First-principles data

Experiment gives ThOTe (P4/nmm) a volume of 21.27 Å³/atom (100 K, diffraction). Within DFT-r2SCAN, ThOTe (P4/nmm) is found to have an atomic volume of 24.4 A^3/atom.
CuZn(OH)3Cl (P2_1/m) was studied in r²SCAN+rVV10, where its atomic volume equals 10.9 A^3/atom.
In the lab, NiSO4·H2O (C2/c) shows a volume of 9.53 Å³/atom (diffraction). dwornikite (NiSO4·H2O) was studied in r²SCAN+U, where its atomic volume equals 9.6 A^3/atom.
Within DFT-r2SCAN, ThRh2B2C (I4/mmm) is found to have an atomic volume of 12.7 A^3/atom.
Within DFT-r2SCAN, V5Te4 (C2/m) is found to have an atomic volume of 22.4 A^3/atom.
In the lab, LuSF (R-3m) shows a volume of 18.72 Å³/atom (diffraction). Within DFT-r2SCAN, LuSF (R-3m) is found to have an atomic volume of 18.3 A^3/atom.
As measured, CsTiF4 (P4/nmm) has a volume of 16.91 Å³/atom (diffraction). CsTiF4 (P4/nmm) was studied in r²SCAN+U, where its atomic volume equals 17.2 A^3/atom.
MnRh2S4 (Fd-3m) was studied in DFT-r2SCAN, where its atomic volume equals 17.9 A^3/atom.
Within r²SCAN+U, MgWF6 (R-3) is found to have an atomic volume of 13.4 A^3/atom.
BaSrSi4O4N4 (P1) was studied in DFT-r2SCAN, where its atomic volume equals 13.4 A^3/atom.
ZrGe2O6 (C2/c) was studied in DFT-r2SCAN, where its atomic volume equals 14.2 A^3/atom.
Within r²SCAN+rVV10, Cs3In2I7 (I4/mmm) is found to have an atomic volume of 46.5 A^3/atom.
Measurements on Ba2CaSi4B2O14 (I-42m) find a volume of 13.43 Å³/atom (diffraction). Ba2CaSi4B2O14 (I-42m) was studied in DFT-r2SCAN, where its atomic volume equals 13.4 A^3/atom.
Pb2CoWO6 (C2/m) was studied in r²SCAN+U, where its atomic volume equals 12.8 A^3/atom.
KCu2H3S2O10 (C2/m) was studied in DFT-r2SCAN, where its atomic volume equals 10.6 A^3/atom.
MgZn2F6 (P4_2/mnm) was studied in DFT-r2SCAN, where its atomic volume equals 11.3 A^3/atom.
Within r²SCAN+rVV10, Pb2Se5 (P1) is found to have an atomic volume of 27.6 A^3/atom.
Within DFT-r2SCAN, Y6SeO12 (R-3) is found to have an atomic volume of 13.2 A^3/atom.
Within DFT-r2SCAN, BaAl2(P2O7)2 (P-1) is found to have an atomic volume of 12.7 A^3/atom.
In the lab, BaHgO2 (P6322) shows a volume of 20.59 Å³/atom (diffraction). BaHgO2 (R-3m) was studied in DFT-r2SCAN, where its atomic volume equals 23.8 A^3/atom.
As measured, Cs2AgCl3 (Pnma) has a volume of 34.51 Å³/atom (diffraction). Within r²SCAN+rVV10, Cs2AgCl3 (Pnma) is found to have an atomic volume of 33.7 A^3/atom.
Within DFT-r2SCAN, Sc3As2S (Immm) is found to have an atomic volume of 19.6 A^3/atom.
Within DFT-r2SCAN, InV3O9 (C2/c) is found to have an atomic volume of 16.7 A^3/atom.
Within DFT-r2SCAN, MgIn2F8 (C2/m) is found to have an atomic volume of 12.3 A^3/atom.
When SrTa2O6 (Pnma) is measured, the volume is 13.12 Å³/atom (diffraction). Within DFT-r2SCAN, SrTa2O6 (Pnma) is found to have an atomic volume of 13.2 A^3/atom.
Within r²SCAN+U, ZnVO3 (Cmcm) is found to have an atomic volume of 13.9 A^3/atom.
Within DFT-r2SCAN, NaSr2IO6 (P2_1/c) is found to have an atomic volume of 13.6 A^3/atom.
Within DFT-r2SCAN, HfNF (P21/c) is found to have an atomic volume of 12.4 A^3/atom.
Experimentally, LaTe2 (P4/nmm) has a volume of 31.74 Å³/atom (diffraction). LaTe2 (Pma2) was studied in r²SCAN+rVV10, where its atomic volume equals 32.0 A^3/atom.
Experiment gives Cs2Al2O(AsO4)2 (P-1) a volume of 17.66 Å³/atom (295 K, diffraction). Cs2Al2O(AsO4)2 (P-1) was studied in DFT-r2SCAN, where its atomic volume equals 17.7 A^3/atom.
Measurements on ScPd (Pm-3m) find a volume of 17.69 Å³/atom (diffraction). B2 ScPd was studied in DFT-r2SCAN, where its atomic volume equals 17.9 A^3/atom.
Within r²SCAN+rVV10, double perovskite Cs2NaLaCl6 is found to have an atomic volume of 32.3 A^3/atom.